{"compound": "Ag2Ni", "space_group": "P-3m1", "method": "SOGGA11", "c13 [GPa]": 64.29, "c33 [GPa]": 161.8, "c44 [GPa]": 27.53, "polycrystalline Poisson's ratio ν (Hill average)": 0.345, "aggregate compressional wave velocity V_P [km s⁻¹]": 3.955, "polycrystalline transverse sound velocity [km s⁻¹]": 1.926}
{"compound": "LiGe2", "space_group": "R-3m", "method": "DFT-PBEsol", "c13 [GPa]": 9.70, "c33 [GPa]": 47.57, "c44 [GPa]": 22.89, "polycrystalline Poisson's ratio ν (Hill average)": 0.194, "aggregate compressional wave velocity V_P [km s⁻¹]": 3.948, "polycrystalline transverse sound velocity [km s⁻¹]": 2.432}
{"compound": "Rb2SrF2I2", "space_group": "I4/mmm", "system": "lattice parameters set to Rb2CaF2I2 values", "method": "DFT-r2SCAN", "c13 [GPa]": 9.08, "c33 [GPa]": 41.37, "c44 [GPa]": 9.45, "polycrystalline Poisson's ratio ν (Hill average)": 0.264, "aggregate compressional wave velocity V_P [km s⁻¹]": 3.438, "polycrystalline transverse sound velocity [km s⁻¹]": 1.946}
{"compound": "VSi2 (vanadium disilicide)", "space_group": "I4/mmm", "system": "lattice parameters set to VGe2 values", "method": "DFT-HSE06", "c13 [GPa]": 32.22, "c33 [GPa]": 230.9, "c44 [GPa]": 148.5, "polycrystalline Poisson's ratio ν (Hill average)": 0.124, "aggregate compressional wave velocity V_P [km s⁻¹]": 7.476, "polycrystalline transverse sound velocity [km s⁻¹]": 4.899, "experiment": "unstrained VSi2 (P6222): Poisson's ratio = 0.158 (single crystal, Hill average of measured single-crystal elastic constants), transverse speed of sound = 5.535 km/s (ultrasonic); unstrained VSi2 (P6422): longitudinal speed of sound = 8.76 km/s (by ultrasonic measurement)"}
{"compound": "Pt2PdCo3", "space_group": "P3m1", "method": "DFT-PBEsol", "c13 [GPa]": 144.8, "c33 [GPa]": 406.6, "c44 [GPa]": 82.33, "maximum atom-resolved spin moment [μB]": 1.964, "polycrystalline Poisson's ratio ν (Hill average)": 0.307, "aggregate compressional wave velocity V_P [km s⁻¹]": 5.187}
{"compound": "CoSc2O", "space_group": "R-3m", "method": "DFT-r2SCAN", "c13 [GPa]": 84.75, "c33 [GPa]": 260.3, "c44 [GPa]": 60.17, "polycrystalline Poisson's ratio ν (Hill average)": 0.302, "aggregate compressional wave velocity V_P [km s⁻¹]": 6.624, "polycrystalline transverse sound velocity [km s⁻¹]": 3.530}
{"compound": "SrAt2 (strontium astatide)", "space_group": "P-3m1", "method": "r²SCAN+D3(BJ)", "c13 [GPa]": 6.84, "c33 [GPa]": 15.63, "c44 [GPa]": 4.85, "polycrystalline Poisson's ratio ν (Hill average)": 0.279}
{"compound": "AuAlSnSe4", "space_group": "I-4", "method": "DFT-r2SCAN", "c13 [GPa]": 31.08, "c33 [GPa]": 53.35, "c44 [GPa]": 14.28, "polycrystalline Poisson's ratio ν (Hill average)": 0.330, "aggregate compressional wave velocity V_P [km s⁻¹]": 3.032, "polycrystalline transverse sound velocity [km s⁻¹]": 1.527}